Simulation summary

compound, symmetry, lab value, theory, computed band gap [eV]
AlSr3O4F, "I4/mcm, No. 140", -, DD-r²SCANH with spin-orbit coupling, 7.68
BaGa2As2, P21/c, -, DD-RSH-CAM with spin-orbit coupling, 1.66
Cd2SrSb2, "P-3m1, No. 164", -, HSE06 with spin-orbit coupling, 0.40
ordered Mg0.2Zn0.8O, "P3m1, No. 156", "Mg0.2Zn0.8O (wurtzite, P63mc): band gap 3.58 eV (film, 300 K, UV-Vis transmittance and reflectance)", HSE06, 2.72
wurtzite-stannite MgCu2SiSe4, -, -, HSEsol, 2.14
GeTa2O6, "Pnma, No. 62", -, HSE06, 3.29
Sr2OTe, "P4/nmm, No. 129", -, HSE06, 1.90
HfNF, R-3m, -, HSE06, 3.88